Formula	Space group	System	Method	Result	experiment
MoBeGe	Cmcm	element: Ge	PET-OMAD, harmonic (on a structure that the potential relaxed and DFT didn't)	minimum optical mode frequency at Γ from a machine-learning force field (MLFF, imaginary modes negative) 142 cm^-1; MLIP highest zone-center phonon frequency without the non-analytical correction 821 cm^-1; lowest phonon frequency at cell-doubling wavevectors from a machine-learning potential (negative if imaginary) 85 cm^-1; most negative phonon frequency (MLIP, 0 if no imaginary modes) 0 cm^-1; highest phonon frequency from a machine-learned interatomic potential 828 cm^-1; average phonon frequency from a machine-learning interatomic potential 316 cm^-1	-
ψ-Au3In2	-	-	a learned potential, harmonic, on a structure that the potential relaxed and DFT didn't	minimum optical mode frequency at Γ from a machine-learning force field (MLFF, imaginary modes negative) 51 cm^-1; MLIP highest zone-center phonon frequency without the non-analytical correction 171 cm^-1; lowest phonon frequency at cell-doubling wavevectors from a machine-learning potential (negative if imaginary) -21 cm^-1; most negative phonon frequency (MLIP, 0 if no imaginary modes) -21 cm^-1; highest phonon frequency from a machine-learned interatomic potential 176 cm^-1	-
In2S3	Cm	element: In	PET-OMAD, harmonic, on a structure that the potential relaxed and DFT didn't	minimum optical mode frequency at Γ from a machine-learning force field (MLFF, imaginary modes negative) 5 cm^-1; MLIP highest zone-center phonon frequency without the non-analytical correction 349 cm^-1; lowest phonon frequency at cell-doubling wavevectors from a machine-learning potential (negative if imaginary) -11 cm^-1; highest phonon frequency from a machine-learned interatomic potential 358 cm^-1	In2S3 (beta, I41/amd): highest zone-centre phonon 368 cm⁻¹ (300 K, Raman)
rhombohedral KSr3SbO6	R-3c	element: Sb	a learned potential, harmonic, on a structure that the potential relaxed and DFT didn't	minimum optical mode frequency at Γ from a machine-learning force field (MLFF, imaginary modes negative) 82 cm^-1; MLIP highest zone-center phonon frequency without the non-analytical correction 619 cm^-1; lowest phonon frequency at cell-doubling wavevectors from a machine-learning potential (negative if imaginary) 61 cm^-1; most negative phonon frequency (MLIP, 0 if no imaginary modes) 0 cm^-1; highest phonon frequency from a machine-learned interatomic potential 628 cm^-1; average phonon frequency from a machine-learning interatomic potential 294 cm^-1	-
orthorhombic tribasic sodium phosphate (Na3PO4)	Ccc2	-	a learned potential, harmonic, on a structure that the potential relaxed and DFT didn't	minimum optical mode frequency at Γ from a machine-learning force field (MLFF, imaginary modes negative) 29 cm^-1; MLIP highest zone-center phonon frequency without the non-analytical correction 1066 cm^-1; lowest phonon frequency at cell-doubling wavevectors from a machine-learning potential (negative if imaginary) 39 cm^-1; most negative phonon frequency (MLIP, 0 if no imaginary modes) 0 cm^-1; highest phonon frequency from a machine-learned interatomic potential 1114 cm^-1; average phonon frequency from a machine-learning interatomic potential 399 cm^-1	-
tetragonal Y2NiAu3Ge4	P-4m2	element: Y	a learned potential, harmonic, on a structure that the potential relaxed and DFT didn't	minimum optical mode frequency at Γ from a machine-learning force field (MLFF, imaginary modes negative) 28 cm^-1; MLIP highest zone-center phonon frequency without the non-analytical correction 287 cm^-1; lowest phonon frequency at cell-doubling wavevectors from a machine-learning potential (negative if imaginary) 10 cm^-1; most negative phonon frequency (MLIP, 0 if no imaginary modes) 0 cm^-1; highest phonon frequency from a machine-learned interatomic potential 287 cm^-1; average phonon frequency from a machine-learning interatomic potential 131 cm^-1	-
Ni3CdZn2	P4/mmm	-	a learned potential, harmonic, on a structure that the potential relaxed and DFT didn't	minimum optical mode frequency at Γ from a machine-learning force field (MLFF, imaginary modes negative) 101 cm^-1; MLIP highest zone-center phonon frequency without the non-analytical correction 245 cm^-1; lowest phonon frequency at cell-doubling wavevectors from a machine-learning potential (negative if imaginary) 35 cm^-1; most negative phonon frequency (MLIP, 0 if no imaginary modes) 0 cm^-1; highest phonon frequency from a machine-learned interatomic potential 267 cm^-1; average phonon frequency from a machine-learning interatomic potential 168 cm^-1	-
orthorhombic PbCu2SnTe3	Pnma	-	a learned potential, harmonic, on a structure that the potential relaxed and DFT didn't	minimum optical mode frequency at Γ from a machine-learning force field (MLFF, imaginary modes negative) -44 cm^-1; MLIP highest zone-center phonon frequency without the non-analytical correction 206 cm^-1; lowest phonon frequency at cell-doubling wavevectors from a machine-learning potential (negative if imaginary) -44 cm^-1; most negative phonon frequency (MLIP, 0 if no imaginary modes) -44 cm^-1; highest phonon frequency from a machine-learned interatomic potential 206 cm^-1	-
monoclinic Bi3CdO5I	P21	-	a learned potential, harmonic, on a structure that the potential relaxed and DFT didn't	minimum optical mode frequency at Γ from a machine-learning force field (MLFF, imaginary modes negative) 28 cm^-1; MLIP highest zone-center phonon frequency without the non-analytical correction 568 cm^-1; lowest phonon frequency at cell-doubling wavevectors from a machine-learning potential (negative if imaginary) 12 cm^-1; most negative phonon frequency (MLIP, 0 if no imaginary modes) 0 cm^-1; highest phonon frequency from a machine-learned interatomic potential 594 cm^-1; average phonon frequency from a machine-learning interatomic potential 234 cm^-1	-
monoclinic zinc selenite (ZnSeO3)	P21/c	-	a learned potential, harmonic, on a structure that the potential relaxed and DFT didn't	minimum optical mode frequency at Γ from a machine-learning force field (MLFF, imaginary modes negative) 48 cm^-1; MLIP highest zone-center phonon frequency without the non-analytical correction 870 cm^-1; lowest phonon frequency at cell-doubling wavevectors from a machine-learning potential (negative if imaginary) 34 cm^-1; most negative phonon frequency (MLIP, 0 if no imaginary modes) 0 cm^-1; highest phonon frequency from a machine-learned interatomic potential 901 cm^-1; average phonon frequency from a machine-learning interatomic potential 364 cm^-1	-
tetragonal BaPdH3	I4/mcm	-	a learned potential, harmonic, on a structure that the potential relaxed and DFT didn't	minimum optical mode frequency at Γ from a machine-learning force field (MLFF, imaginary modes negative) 84 cm^-1; MLIP highest zone-center phonon frequency without the non-analytical correction 1379 cm^-1; lowest phonon frequency at cell-doubling wavevectors from a machine-learning potential (negative if imaginary) -9 cm^-1; most negative phonon frequency (MLIP, 0 if no imaginary modes) -41 cm^-1; highest phonon frequency from a machine-learned interatomic potential 1380 cm^-1	-
monoclinic AgBe2AlS4	Cm	-	a learned potential, harmonic, on a structure that the potential relaxed and DFT didn't	minimum optical mode frequency at Γ from a machine-learning force field (MLFF, imaginary modes negative) -45 cm^-1; MLIP highest zone-center phonon frequency without the non-analytical correction 658 cm^-1; lowest phonon frequency at cell-doubling wavevectors from a machine-learning potential (negative if imaginary) -40 cm^-1; most negative phonon frequency (MLIP, 0 if no imaginary modes) -45 cm^-1; highest phonon frequency from a machine-learned interatomic potential 686 cm^-1	-
monoclinic Bi2Sn3Se6	C2/m	-	a learned potential, harmonic, on a structure that the potential relaxed and DFT didn't	minimum optical mode frequency at Γ from a machine-learning force field (MLFF, imaginary modes negative) 18 cm^-1; MLIP highest zone-center phonon frequency without the non-analytical correction 153 cm^-1; lowest phonon frequency at cell-doubling wavevectors from a machine-learning potential (negative if imaginary) 25 cm^-1; most negative phonon frequency (MLIP, 0 if no imaginary modes) 0 cm^-1; highest phonon frequency from a machine-learned interatomic potential 172 cm^-1; average phonon frequency from a machine-learning interatomic potential 92 cm^-1	-
cubic VTc2Sb	Fm-3m	element: Sb	PET-OMat, harmonic (on a structure that the potential relaxed and DFT didn't)	minimum optical mode frequency at Γ from a machine-learning force field (MLFF, imaginary modes negative) 108 cm^-1; MLIP highest zone-center phonon frequency without the non-analytical correction 222 cm^-1; lowest phonon frequency at cell-doubling wavevectors from a machine-learning potential (negative if imaginary) 98 cm^-1; most negative phonon frequency (MLIP, 0 if no imaginary modes) 0 cm^-1; highest phonon frequency from a machine-learned interatomic potential 253 cm^-1; average phonon frequency from a machine-learning interatomic potential 160 cm^-1	-
monoclinic TaO2(ClO2)	P21	-	a learned potential, harmonic, on a structure that the potential relaxed and DFT didn't	minimum optical mode frequency at Γ from a machine-learning force field (MLFF, imaginary modes negative) 39 cm^-1; MLIP highest zone-center phonon frequency without the non-analytical correction 977 cm^-1; lowest phonon frequency at cell-doubling wavevectors from a machine-learning potential (negative if imaginary) 29 cm^-1; most negative phonon frequency (MLIP, 0 if no imaginary modes) 0 cm^-1; highest phonon frequency from a machine-learned interatomic potential 1022 cm^-1; average phonon frequency from a machine-learning interatomic potential 369 cm^-1	-
orthorhombic BaW2P2	Amm2	-	PET-MAD, harmonic, on a structure that the potential relaxed and DFT didn't	minimum optical mode frequency at Γ from a machine-learning force field (MLFF, imaginary modes negative) 60 cm^-1; MLIP highest zone-center phonon frequency without the non-analytical correction 367 cm^-1; lowest phonon frequency at cell-doubling wavevectors from a machine-learning potential (negative if imaginary) 26 cm^-1; most negative phonon frequency (MLIP, 0 if no imaginary modes) 0 cm^-1; highest phonon frequency from a machine-learned interatomic potential 376 cm^-1; average phonon frequency from a machine-learning interatomic potential 195 cm^-1	-
GdIrH2	Cmcm	element: H	a learned potential, harmonic, on a structure that the potential relaxed and DFT didn't	minimum optical mode frequency at Γ from a machine-learning force field (MLFF, imaginary modes negative) 93 cm^-1; MLIP highest zone-center phonon frequency without the non-analytical correction 1835 cm^-1; lowest phonon frequency at cell-doubling wavevectors from a machine-learning potential (negative if imaginary) 52 cm^-1; most negative phonon frequency (MLIP, 0 if no imaginary modes) 0 cm^-1; highest phonon frequency from a machine-learned interatomic potential 1841 cm^-1; average phonon frequency from a machine-learning interatomic potential 669 cm^-1	-
orthorhombic GdMgIr2H4	Amm2	element: H	a learned potential, harmonic, on a structure that the potential relaxed and DFT didn't	minimum optical mode frequency at Γ from a machine-learning force field (MLFF, imaginary modes negative) 98 cm^-1; MLIP highest zone-center phonon frequency without the non-analytical correction 1958 cm^-1; lowest phonon frequency at cell-doubling wavevectors from a machine-learning potential (negative if imaginary) 39 cm^-1; most negative phonon frequency (MLIP, 0 if no imaginary modes) 0 cm^-1; highest phonon frequency from a machine-learned interatomic potential 1975 cm^-1; average phonon frequency from a machine-learning interatomic potential 636 cm^-1	-
monoclinic YSbF6	Pm	-	a learned potential, harmonic, on a structure that the potential relaxed and DFT didn't	minimum optical mode frequency at Γ from a machine-learning force field (MLFF, imaginary modes negative) 78 cm^-1; MLIP highest zone-center phonon frequency without the non-analytical correction 490 cm^-1; lowest phonon frequency at cell-doubling wavevectors from a machine-learning potential (negative if imaginary) 49 cm^-1; most negative phonon frequency (MLIP, 0 if no imaginary modes) 0 cm^-1; highest phonon frequency from a machine-learned interatomic potential 567 cm^-1; average phonon frequency from a machine-learning interatomic potential 259 cm^-1	-
tetragonal Ca2VO3N	I4mm	-	a learned potential, harmonic, on a structure that the potential relaxed and DFT didn't	minimum optical mode frequency at Γ from a machine-learning force field (MLFF, imaginary modes negative) 26 cm^-1; MLIP highest zone-center phonon frequency without the non-analytical correction 888 cm^-1; lowest phonon frequency at cell-doubling wavevectors from a machine-learning potential (negative if imaginary) -151 cm^-1; most negative phonon frequency (MLIP, 0 if no imaginary modes) -151 cm^-1; highest phonon frequency from a machine-learned interatomic potential 939 cm^-1	-
tetragonal ZrAsTe	P4/nmm	-	PET-MAD, harmonic (on a structure that the potential relaxed and DFT didn't)	minimum optical mode frequency at Γ from a machine-learning force field (MLFF, imaginary modes negative) 58 cm^-1; MLIP highest zone-center phonon frequency without the non-analytical correction 226 cm^-1; lowest phonon frequency at cell-doubling wavevectors from a machine-learning potential (negative if imaginary) 17 cm^-1; most negative phonon frequency (MLIP, 0 if no imaginary modes) 0 cm^-1; highest phonon frequency from a machine-learned interatomic potential 229 cm^-1; average phonon frequency from a machine-learning interatomic potential 137 cm^-1	-
trigonal Zr8Ti2Sb7	P-31m	-	a learned potential, harmonic, on a structure that the potential relaxed and DFT didn't	minimum optical mode frequency at Γ from a machine-learning force field (MLFF, imaginary modes negative) 74 cm^-1; MLIP highest zone-center phonon frequency without the non-analytical correction 266 cm^-1; lowest phonon frequency at cell-doubling wavevectors from a machine-learning potential (negative if imaginary) 48 cm^-1; most negative phonon frequency (MLIP, 0 if no imaginary modes) 0 cm^-1; highest phonon frequency from a machine-learned interatomic potential 266 cm^-1; average phonon frequency from a machine-learning interatomic potential 158 cm^-1	-
rhombohedral Ca4SiO6	R-3c	element: Ca	a learned potential, harmonic, on a structure that the potential relaxed and DFT didn't	minimum optical mode frequency at Γ from a machine-learning force field (MLFF, imaginary modes negative) 123 cm^-1; MLIP highest zone-center phonon frequency without the non-analytical correction 664 cm^-1; lowest phonon frequency at cell-doubling wavevectors from a machine-learning potential (negative if imaginary) 97 cm^-1; most negative phonon frequency (MLIP, 0 if no imaginary modes) 0 cm^-1; highest phonon frequency from a machine-learned interatomic potential 775 cm^-1; average phonon frequency from a machine-learning interatomic potential 371 cm^-1	-
tetragonal LiAlSiO4	I-4	-	a learned potential, harmonic, on a structure that the potential relaxed and DFT didn't	minimum optical mode frequency at Γ from a machine-learning force field (MLFF, imaginary modes negative) 249 cm^-1; MLIP highest zone-center phonon frequency without the non-analytical correction 950 cm^-1; lowest phonon frequency at cell-doubling wavevectors from a machine-learning potential (negative if imaginary) 87 cm^-1; most negative phonon frequency (MLIP, 0 if no imaginary modes) 0 cm^-1; highest phonon frequency from a machine-learned interatomic potential 1105 cm^-1; average phonon frequency from a machine-learning interatomic potential 512 cm^-1	-
hexagonal W3CTe3	P63/m	element: Te	a learned potential, harmonic, on a structure that the potential relaxed and DFT didn't	minimum optical mode frequency at Γ from a machine-learning force field (MLFF, imaginary modes negative) 56 cm^-1; MLIP highest zone-center phonon frequency without the non-analytical correction 532 cm^-1; lowest phonon frequency at cell-doubling wavevectors from a machine-learning potential (negative if imaginary) 31 cm^-1; most negative phonon frequency (MLIP, 0 if no imaginary modes) -18 cm^-1; highest phonon frequency from a machine-learned interatomic potential 533 cm^-1	-
TiMoSn	Pnma	element: Sn	a learned potential, harmonic, on a structure that the potential relaxed and DFT didn't	minimum optical mode frequency at Γ from a machine-learning force field (MLFF, imaginary modes negative) 74 cm^-1; MLIP highest zone-center phonon frequency without the non-analytical correction 289 cm^-1; lowest phonon frequency at cell-doubling wavevectors from a machine-learning potential (negative if imaginary) 44 cm^-1; most negative phonon frequency (MLIP, 0 if no imaginary modes) 0 cm^-1; highest phonon frequency from a machine-learned interatomic potential 290 cm^-1; average phonon frequency from a machine-learning interatomic potential 179 cm^-1	-
Cs2GaIBr6	C2/c	-	a learned potential, harmonic, on a structure that the potential relaxed and DFT didn't	minimum optical mode frequency at Γ from a machine-learning force field (MLFF, imaginary modes negative) 13 cm^-1; MLIP highest zone-center phonon frequency without the non-analytical correction 306 cm^-1; lowest phonon frequency at cell-doubling wavevectors from a machine-learning potential (negative if imaginary) -9 cm^-1; most negative phonon frequency (MLIP, 0 if no imaginary modes) -9 cm^-1; highest phonon frequency from a machine-learned interatomic potential 312 cm^-1	-
WO(SeO3)2	P1	-	a learned potential, harmonic, on a structure that the potential relaxed and DFT didn't	minimum optical mode frequency at Γ from a machine-learning force field (MLFF, imaginary modes negative) 71 cm^-1; MLIP highest zone-center phonon frequency without the non-analytical correction 983 cm^-1; lowest phonon frequency at cell-doubling wavevectors from a machine-learning potential (negative if imaginary) -32 cm^-1; most negative phonon frequency (MLIP, 0 if no imaginary modes) -32 cm^-1; highest phonon frequency from a machine-learned interatomic potential 1050 cm^-1	-
tetragonal InAlO2	I-42d	-	PET-MAD, harmonic (on a structure that the potential relaxed and DFT didn't)	minimum optical mode frequency at Γ from a machine-learning force field (MLFF, imaginary modes negative) -120 cm^-1; MLIP highest zone-center phonon frequency without the non-analytical correction 850 cm^-1; lowest phonon frequency at cell-doubling wavevectors from a machine-learning potential (negative if imaginary) -113 cm^-1; most negative phonon frequency (MLIP, 0 if no imaginary modes) -120 cm^-1; highest phonon frequency from a machine-learned interatomic potential 879 cm^-1	-
Sr2WO5	Pna21	-	a learned potential, harmonic, on a structure that the potential relaxed and DFT didn't	minimum optical mode frequency at Γ from a machine-learning force field (MLFF, imaginary modes negative) -44 cm^-1; MLIP highest zone-center phonon frequency without the non-analytical correction 879 cm^-1; lowest phonon frequency at cell-doubling wavevectors from a machine-learning potential (negative if imaginary) -69 cm^-1; most negative phonon frequency (MLIP, 0 if no imaginary modes) -69 cm^-1; highest phonon frequency from a machine-learned interatomic potential 882 cm^-1	-
tetragonal AgAuBr4	I4/mcm	element: Ag	PET-MAD, harmonic (on a structure that the potential relaxed and DFT didn't)	minimum optical mode frequency at Γ from a machine-learning force field (MLFF, imaginary modes negative) 23 cm^-1; MLIP highest zone-center phonon frequency without the non-analytical correction 222 cm^-1; lowest phonon frequency at cell-doubling wavevectors from a machine-learning potential (negative if imaginary) 21 cm^-1; most negative phonon frequency (MLIP, 0 if no imaginary modes) 0 cm^-1; highest phonon frequency from a machine-learned interatomic potential 232 cm^-1; average phonon frequency from a machine-learning interatomic potential 97 cm^-1	-
rhombohedral NiCoO2	R-3m	-	a learned potential, harmonic, on a structure that the potential relaxed and DFT didn't	minimum optical mode frequency at Γ from a machine-learning force field (MLFF, imaginary modes negative) 193 cm^-1; MLIP highest zone-center phonon frequency without the non-analytical correction 557 cm^-1; lowest phonon frequency at cell-doubling wavevectors from a machine-learning potential (negative if imaginary) 113 cm^-1; most negative phonon frequency (MLIP, 0 if no imaginary modes) 0 cm^-1; highest phonon frequency from a machine-learned interatomic potential 566 cm^-1; average phonon frequency from a machine-learning interatomic potential 309 cm^-1	-